Calculated properties

[GGA-PBE] hexagonal Al3HoC3 (space group P63/mmc): elastic shear modulus = 137.2 GPa, Young's modulus = 320 GPa
[GGA-PBE] Cr6SiS (space group Pm-3): D_calc = 6.86 g/cm³, energy above the lowest-energy combination of other phases = 182 meV/atom, atomisation energy per atom = 4.18 eV/atom, total density of states (TDOS) at EF = 0.74 per eV per atom
[r2SCAN+rVV10] rhombohedral ordered Bi2Te1.5Se1.5 (space group R-3m): magnetic moment per atom = 0.00 μB/atom
[r2SCAN+U] Ca2Fe2O5 (space group P4/mmm): mean atomic volume = 12.1 Å³ per atom [experimental value: Ca2Fe2O5 (Pnma): volume 12.46 Å³/atom (300 K, diffraction)]
[r²SCAN] tetragonal Li5OCl3 (space group P4/mmm): ΔEf = -2.02 eV/atom
[r²SCAN] rhombohedral K6O7C2 (space group R-3): mean atomic volume = 17.3 Å³ per atom
[r2SCANh] beta-calcium nitride: ΔEf = -0.91 eV/atom [experimental value: Ca3N2 (hexagonal): formation enthalpy -432 kJ/mol]
[r²SCAN] trigonal Co2MnSc (space group P3m1): maximum local moment m_max = 3.85 μ_B, spontaneous magnetization = 1.23 T, abs(P(EF)) = 35 %, ferromagnetic stabilization energy relative to the lowest competing magnetic order = 21 meV per magnetic atom
[r2SCAN+rVV10] tetragonal BiUPo (space group I4/mmm): ΔEf = -0.60 eV/atom
[a learned potential, harmonic, on a structure that the potential relaxed and DFT didn't] NaGaTe2 (space group I4/mcm), element: Na: frequency of the softest zone-centre optic mode with a machine-learning interatomic potential (negative when imaginary) = 70 cm⁻¹, ML-potential frequency of the top Gamma-point phonon excluding the LO shift = 236 cm⁻¹, minimum phonon frequency over cell-doubling q-points with a machine-learned interatomic potential (negative values denote imaginary frequencies) = 32 cm⁻¹, imaginary soft-mode frequency from an ML potential (most negative value, 0 if none) = 0 cm⁻¹, highest phonon wavenumber calculated with a machine-learning force field = 244 cm⁻¹, average vibrational frequency calculated with a machine-learned force field = 116 cm⁻¹
[GGA-PBE] tetragonal Bi3Ba4KO (space group I4/mcm): magnetic moment per atom = 0.00 μB/atom
[r²SCAN] MgSeO4 (space group Cmcm): ΔEf = -1.57 eV/atom [experimental value: MgSeO4 (phase not stated): formation enthalpy -968.51 kJ/mol (298 K)]